| formula | space group | system | functional | calculated smallest direct gap [eV] | measured |
|---|---|---|---|---|---|
| HgCdMgTe3 | No. 8 | - | M06-2X | 3.630 | - |
| AlGa2ScN4 | No. 38 | +1.5% uniaxial deformation along [100] | evGW0@r2SCAN | 4.151 | - |
| CdMgO2 | No. 160 | - | r²SCAN | 1.182 | - |
| AlN (aluminum nitride) | No. 136 | - | HSE03 | 5.001 | AlN (F-43m): smallest direct gap = 5.93 eV (film, spectroscopic ellipsometry) |